First-principles data

Formula, Symmetry, Method, Result, measured
ScAl2N3, Cmc21, HSE06, computed band-gap energy 4.20 eV, -
BaAl4S7, Fmm2, r²SCANh, V/N 22.7 Å³ per atom, "BaAl4S7 (Pmn21): volume = 22.61 Å³/atom (293 K, diffraction)"
Mg3Ag, Pm-3n, r²SCAN, net magnetization 0.00 Bohr magnetons per atom, -
Si(BO3)F, R3, r²SCAN+rVV10, computed smallest direct gap 6.91 eV, -
rubidium hexabromoantimonate(IV), Fm-3m, r²SCAN+rVV10, net magnetization 0.00 Bohr magnetons per atom, -
SrTa2Nb2O6, P4/mmm, r²SCAN, net magnetization 0.00 Bohr magnetons per atom, -
Cs11Ni9O20, P1, r²SCAN, heat of formation -1.27 eV atom⁻¹, -
LaSc(BO3)2, P-31c, PBE, heat of formation -3.04 eV atom⁻¹, -
UTiO4, C2/c, r²SCAN, V/N 12.1 Å³ per atom, -
CaNiO3, R-3c, r²SCAN, V/N 10.0 Å³ per atom, -
Sr3Fe2Si3O12, Ia-3d, r²SCAN, V/N 11.8 Å³ per atom, -
CuMnVO5, C2/c, r²SCAN, largest local moment 3.04 μB; magnetisation μ0M 0.00 T; FM stabilisation energy against the most favourable competing order -19 meV per magnetic atom, -